First-principles data

According to HSE06@PBE, Ge2SiN4 (Pm) (+2% uniaxial strain along [010]) has a calculated direct band gap of 4.647 eV.
At the MACE-MPA-0+D3(BJ) (machine-learned potential) level, cubic Li3SbTe4 (P-43m) shows a ΔEf of -0.4 eV per atom.
At the GGA-PBE level, a 2D slab of InBiSe3 shows a calculated band gap of 1.1 eV.
According to PET-OMat-S (machine-learned potential), orthorhombic Ga7N2P3As2 (Imm2) (remark: without LO-TO splitting) has a top zone-centre optical mode of 468 1/cm.
According to GGA-PBEsol, monoclinic MnCdSSe (Cm) ([010]–[001] shear strain: +1.2%) has a nearest-neighbor distance averaged over all atoms of 2.422 Å, a distance from cadmium to the closest atom in its first coordination shell of 2.520 Å and a longest Cd bond length in the first coordination shell of 2.636 Å.
According to r²SCAN, tetragonal AlYN2 (P4/mmm) has a hole conductivity effective mass (directional harmonic mean) of 0.296 m0.
According to HSE03, a sheet of HfSeTe (+4.8% biaxial strain in its plane) (remark: doubtful) has an ionization potential of 5.5 eV.
At the DFT-LDA level, trigonal Cd3S2Te (P3m1) (under biaxial strain of -2% in the (0001) plane) shows an εzz (z normal to the (0001) plane) of 1.814 %.
Measurements on unstrained Na2TeO3 (P21/c) find a volume of 14.67 Å³/atom (diffraction). At the GGA-PBEsol level, Na2TeO3 (Pma2) (-0.75% uniaxial strain along [100]) shows a cell volume per atom of 16 A^3/atom.
According to SevenNet-l3i5 (machine-learned potential), trigonal Co6MgSi4Ge2 (P3m1) (under biaxial strain of -1% in the (0001) plane) has a cell volume per atom of 12 A^3/atom.
According to r2SCAN+rVV10, CoPSe3 (R-3) (at 8 GPa) has a DOS within ~0.2 eV of EF of 0.395 states/eV per atom.
At the GGA-PBE level, Ga2PSb (R3m) shows a DOS within ~0.2 eV of EF of 0.049 states/eV per atom.
According to GGA-PBE, monoclinic BeCd2MgTe4 (Cm) has an electron effective mass of 0.11 m0.
At the rVV10 level, Ti2PtPdSi4 (Pm) shows a ΔEf of -0.4 eV per atom.
According to LAK, rhombohedral CdSnSTe (R3m) (lattice fixed to that of SnGeSTe) (remark: doubtful: so small a gap may close between the k-points) has a calculated band gap of 0.0 eV.
At the GGA-PBEsol level, trigonal Mn2PCl (P3m1) (remark: not the ground state) shows a DOS within ~0.2 eV of EF of 0.694 states/eV per atom, an average band velocity magnitude at EF of 1.450 10⁵ m/s, a spin polarisation near the Fermi level of -73.31 % and a highest spin moment of any atom of 3.683 μ_B.